Computed values

SrRhGa (P4/nmm), -1.5% biaxial strain in the (001) plane by r²SCAN => volume 23.7 Å³ per atom
orthorhombic ordered BeTe0.5Se0.5 (No. 65) by PET-MAD-S 1.6 (machine-learned potential) => volume 20.8 Å³ per atom
monoclinic CaWO4 (No. 13), +0.8% equibiaxial strain in (100) by r²SCAN => volume 12.8 Å³ per atom [measured: unstrained CaWO4 (I41/a): volume = 13.04 Å³/atom (298 K, diffraction)]
SnGe2Si5 (Pmm2), -2.4% biaxial strain in the (100) plane by GGA-PBEsol => volume 21.5 Å³ per atom
trigonal ordered Mg0.5Cd0.5S0.5Te0.5 (No. 156), +0.5% [0001] uniaxial strain by GGA-PBEsol => volume 28.6 Å³ per atom
Ag3Cd (Pm-3m) by r²SCAN => volume 18.0 Å³ per atom
orthorhombic AgHS (No. 39), -0.75% equibiaxial strain in (100) by r2SCAN+D3(BJ) (remark: doubtful: it relaxed to a cell whose proportions differ from the given one's by over 8%) => volume 18.1 Å³ per atom
orthorhombic ordered Mg0.5Zn0.5S0.75Te0.25 (No. 38), -2.4% [010] uniaxial strain by HSE => volume 23.4 Å³ per atom